Computed values

When NaLaSi2Te2O12 (P312) is calculated with r2SCAN+rVV10, the density ρ is 5.11 g/cm3, the energy relative to competing phases is 20 meV atom⁻¹ and the crystal binding energy relative to isolated atoms is 5.26 eV per atom.
When tristrontium magnesium disilicate (C2/c) is calculated with HSE06 hybrid DFT, the computed minimum direct energy gap is 6.58 eV. When Sr3MgSi2O8 (monoclinic P21/a, P21/c) is measured, the band gap is 5.96 eV (powder, diffuse reflectance spectroscopy).
When Cs3BiO4 (Pnma) is calculated with r2SCAN+rVV10, the net magnetic moment μ is 0.00 Bohr magnetons per atom.
We ran r2SCAN meta-GGA on V_N^{×} in KHf2N3 (P6_3/mmc) and found that its ΔM_tot per vacancy is 0.96 μ_B.